First-principles data

moissanite-6H (SiC), ε_biax = +2.4% in the (11-20) plane, all other strains zero / PBEsol / calculated Eg (direct) 2.909 eV; vs experimental value: unstrained SiC (cubic, F-43m): smallest direct gap 6.0 eV (300 K)
ordered MnSe0.5Te0.5 (space group P-6m2, No. 187), under biaxial strain of +0.8% in the (0001) plane / PBE (remark: doubtful: the gap is so narrow that the bands may be crossed or inverted) / calculated Eg (direct) 0.495 eV; vs experimental value: MnSe0.5Te0.5 (alloy, P63mc): band gap 2.7 eV (film, UV-visible optical transmission)
Mo2SSe3 (space group P2/m), +4.5% shear strain between [010] and [001] / HSE06@PBE / calculated Eg (direct) 1.681 eV
W4S5Se3 (space group Pm), Pm order with 25% unlike pairs / r2SCAN0 / calculated Eg (direct) 2.672 eV
CdZn3S3Te (space group P3m1) / GW (G₀W₀@PBEsol) / calculated Eg (direct) 0.866 eV
SnSiGeO6 (space group P1) / HSE06@PBE / calculated Eg (direct) 4.938 eV
ordered Mg0.5Zn0.5O (space group P3m1, No. 156), under biaxial strain of +1.2% in the (0001) plane / HSE06@PBE / calculated Eg (direct) 3.445 eV; vs experimental value: Mg0.5Zn0.5O (alloy, P63mc): band gap 4.5 eV (film)
CdPbS2 (space group Cm, No. 8), -2.25% uniaxial strain parallel to [001] / HSE06@PBE / calculated Eg (direct) 1.950 eV
Pb2SbI (space group P3m1, No. 156) / HSE06 / calculated Eg (direct) 0.746 eV
SnBi2Te4, sheet / PBE / calculated Eg (direct) 0.917 eV
2H-WSe2 (space group P63/mmc), at 2 GPa / LDA / calculated Eg (direct) 1.669 eV; vs experimental value: WSe2 (P63/mmc): smallest direct gap 1.69 eV (as the energy of the A exciton, extrapolated to 0 K, by reflectance contrast spectroscopy, on a flake 20 nm thick)
ZnTe / GW (G₀W₀@PBE) / calculated Eg (direct) 2.295 eV; vs experimental value: band gap 2.26 eV (bulk)
ordered K2Te0.75Se0.25 (space group Pm-3m, No. 221) / WC / calculated Eg (direct) 2.042 eV
CdZn5Te6 (space group P3m1) / PW91 / calculated Eg (direct) 0.840 eV
ZrTiCa2O6 (space group P4/mmm, No. 123) / mBJ / calculated Eg (direct) 3.505 eV
GeSb2Te4, sheet / HSE06@PBE / calculated Eg (direct) 0.895 eV